Calculated properties

rigid-ion Morse (force field) gives SnSi2O6 (C2) ((001) in-plane biaxial strain of -1.5%) a V/N of 14.4 A^3/atom.
PBEsol predicts that Sr3PbF8 (C2/m) has a V/N of 16.3 A^3/atom.
PET-MAD-S 1.6+D3(BJ) (machine-learned potential) predicts that berlinite AlPO4 (P3_121) has a V/N of 12.6 A^3/atom. Experimentally, it has a volume of 12.86 Å³/atom (diffraction).
LDA predicts that CdZnTe2 (P3m1) has a V/N of 30.4 A^3/atom.
PET-OMat-S (machine-learned potential) predicts that CuSn3 (C2/m) (at 2 GPa) (remark: doubtful: it relaxed to a cell whose proportions differ from the given one's by over 8%) has a V/N of 23.0 A^3/atom.
PBE gives Ti2Mo2C3Si (P63/mmc) (-2.4% biaxial strain in the (0001) plane) a V/N of 11.3 A^3/atom.
PBEsol gives ordered Al0.5Ga0.5N (P3m1) a V/N of 10.9 A^3/atom.
PBE gives Mo3Ti3Hf2N8 (Pm) (uniaxial strain ∥ [001]: +0.5%) a V/N of 10.5 A^3/atom.